Calculated properties

We ran rigid-ion Morse (force field) on Ti2ZnMnO6 (space group R3) and found that its compression modulus is 152 GPa. When Ge2V2Te5 (space group P-3m1) is calculated with DFT (LDA), the magnetic moment per atom is 0.45 μ_B/atom. We ran PET-OMAD-S (machine-learned potential) on SnGe3S4 (space group Pm) (+1% uniaxial strain along [100]) and found that its elastic strain energy is 0.226 meV/atom and its tension-positive uniaxial stress is 0.357 GPa. We ran optB88-vdW on TlScS2 (space group P6_3/mmc) and found that its orientationally averaged effective hole mass (harmonic average) is 0.342 mₑ. We ran PET-MAD-S 1.6 (machine-learned potential) on In2Na2GeS6 (space group Cc) (ε_[001] = +1.6%, uniaxial) and found that its volume is 25.8 Å3/atom. As measured, unstrained In2Na2GeS6 (Cc) has a volume of 25.07 Å³/atom (293 K, diffraction). When Sn4Au3Pt (space group P2/m) is calculated with rVV10, the electronic density of states near the Fermi level (within about 0.2 eV) is 0.345 states/eV per atom. We ran DFT-PBE on NaGe2N3 (space group Cmc2_1) (ε_[010] = -0.75%, uniaxial) and found that its lowest optical-branch frequency at the BZ center (negative for an imaginary mode) is 146.5 cm^-1, its direction-averaged optical dielectric constant is 5.162 and its long-wavelength refractive index n∞ averaged over polarisation directions is 2.272. When Sn3CdSe4 (space group P4mm) is calculated with rev-vdW-DF2, the computed band gap Eg is 0.00 eV.